Crystal  Symmetry  System  Method  Volume in PBEsol [Å³ per atom]  Formation energy in PBEsol [eV per atom]  experiment
AuRh₂La₂  #65  compare: elements  PBEsol  22.14  -0.688  -
NiAs-type IrSb  -  compare: mixture  PBEsol  19.30  -0.171  -
tetragonal WO₃  #129  compare: elements  PBEsol  13.89  -2.199  volume = 13.83 Å³/atom (diffraction); WO3 (P21/c): formation enthalpy = -201.45 kcal/mol (298 K, yellow form)